Calculated properties

Crystal	Space group	System	experiment	Functional	Remark	Result
Ag2Cs3KP2	#6	-	-	rMGGAC	-	harmonic mean of the directional hole effective masses 1.981 mₑ
RhCuAl3	I4mm	-	-	PBEsol	-	V/N 13.7 A^3/atom
post-perovskite GeMgO3	-	-	GeMgO3 (phase not stated): refractive index 1.755 (at 589 nm, middle principal value)	PBEsol	-	threshold energy for strong absorption (10 per micrometer) 4.404 eV; power reflection coefficient at 589 nm 12.22 %; real refractive index (589 nm) 2.075; extinction coefficient k at 589 nm 0.000; real refractive index (193 nm) 2.347; extinction coefficient k at 193 nm 0.395
Au2Cu3Ga2Ni	#38	using the Au2Cu3NiSn2 cell parameters	-	HSE12+SOC	-	DOS within ~0.2 eV of E_F 0.290 states/eV per atom
AuInSTe	#160	-	-	PBEsol	-	lowest ω_opt(Γ) (< 0 if imaginary) 20.49 cm-1
C8H6Te2	P21/c	at 0.5 GPa	-	OFR2	-	calculated lowest direct bandgap 2.053 eV
B3GaN2P2	-	freestanding sheet, ΔL/L_0 = +2% along the in-plane direction orthogonal to a shortest lattice vector, other dimensions clamped	-	WC	doubtful	EA 3.47 eV
MgCdHgSe3	C2221	on the lattice of MgCdHgS3	-	HSE06	-	calculated bandgap energy 2.24 eV
V5Se2S2	C2/m	+2.4% biaxial strain in the (001) plane	-	HSE06	-	DOS within ~0.2 eV of E_F 0.426 states/eV per atom; elastic strain energy 14.07 meV atom⁻¹; mean biaxial stress (tension positive) 6.029 GPa
Mg4HfTiO8	P-1	-	-	r2SCAN	-	harmonic mean of the directional hole effective masses 0.931 mₑ
AgCa2CuLa2Pd2	#8	under 1.5 GPa	-	r2SCAN	-	longest Ca bond length in the first coordination shell 3.149 Å; change in cell volume -2.691 %
BaSr3Cd4Bi4S2	Amm2	-	-	r2SCAN	-	V/N 32.2 A^3/atom
Cu2InBSe4	Ama2	-	-	PET-OMat-S (machine-learned potential)	-	V/N 21.1 A^3/atom
Br6C2Zn	#14	under 2 GPa	-	rVV10	-	V/N 25.4 A^3/atom
CuGa2Hf	#63	-	-	PBEsol	-	V/N 15.4 A^3/atom
MoO6Sr3	#14	under biaxial strain of -2% in the (100) plane	-	PBEsol	-	elastic strain energy 5.213 meV atom⁻¹; mean biaxial stress (tension positive) -2.646 GPa
FSmTe	#129	-	-	vdW-DF2	-	DOS within ~0.2 eV of E_F 2.179 states/eV per atom; spin polarization near the Fermi level 78.34 %; max. atomic spin moment m_s 5.271 μB
Co2La6Ni	#162	-	-	SOGGA	-	DOS within ~0.2 eV of E_F 1.059 states/eV per atom
CaO3Zn2	#71	-	-	HSE06	-	V/N 11.6 A^3/atom
F3In2N3Sc2	#5	-	-	evGW0@r²SCAN	-	calculated lowest direct bandgap 3.287 eV; median energy of optical transitions 7.104 eV
CsPbCO3F	P-6m2	-	-	SevenNet-0+D3(BJ) (machine-learned potential)	-	E_f -1.88 eV/atom
BeZnPb2As4	I-42m	-	-	MACE-MPA-0 (machine-learned potential)	-	lowest ω_opt(Γ) (< 0 if imaginary) 43.59 cm-1
SrCuTiH6	F-43m	-	-	PET-OMat-S (machine-learned potential)	-	G_VRH 22.07 GPa; polycrystalline Young's modulus (Hill) 58.35 GPa; elastic stiffness constant C11 73.22 GPa; elastic stiffness constant C12 45.45 GPa; elastic stiffness constant C44 30.10 GPa; Poisson's ratio (Voigt–Reuss–Hill average) 0.322
Ba3NbO9SrTa	#156	under biaxial strain of +1% in the (0001) plane	-	MACE-MPA-0 (machine-learned potential)	-	elastic strain energy 1.697 meV atom⁻¹; mean biaxial stress (tension positive) 1.655 GPa
H6LuRh	#166	-	-	PET-OMat-S (machine-learned potential)	-	G_VRH 43.58 GPa; polycrystalline Young's modulus (Hill) 109.6 GPa; elastic stiffness constant C11 186.0 GPa; elastic stiffness constant C12 44.74 GPa; elastic stiffness constant C13 24.42 GPa; elastic stiffness constant C33 132.4 GPa
CdO3Ti	#62	-	-	PBEsol	doubtful	electron effective mass 0.81 mₑ
InN6Sc5	#123	under biaxial strain of -2% in the (001) plane	-	PBEsol	-	elastic strain energy 13.76 meV atom⁻¹; mean biaxial stress (tension positive) -10.06 GPa
CoNi2Ti	#123	under biaxial strain of +1% in the (001) plane	-	SevenNet-l3i5 (machine-learned potential)	-	V/N 11.8 A^3/atom
Hf4WIn3	P4/mmm	-	-	r2SCAN	doubtful: it includes the strain energy of another functional's geometry	E_f -0.15 eV/atom
Ge2Ti3Zr	#42	-	-	PBEsol	-	V/N 16.7 A^3/atom
gamma′-Ni3Al	Pm-3m	-	shear modulus 77.3 GPa (L1_2), Young's modulus 203.1 GPa (L1_2), C11 224 GPa (single crystal), C12 148 GPa (γ'), C44 125 GPa (quoted from Yoo), Poisson's ratio 0.305 (polycrystal, 298 K)	EAM (force field)	-	G_VRH 71.10 GPa; polycrystalline Young's modulus (Hill) 189.0 GPa; elastic stiffness constant C11 221.9 GPa; elastic stiffness constant C12 165.8 GPa; elastic stiffness constant C44 130.0 GPa; Poisson's ratio (Voigt–Reuss–Hill average) 0.329
Cu6NbY2	#191	-	-	PBEsol	-	bulk modulus 113 GPa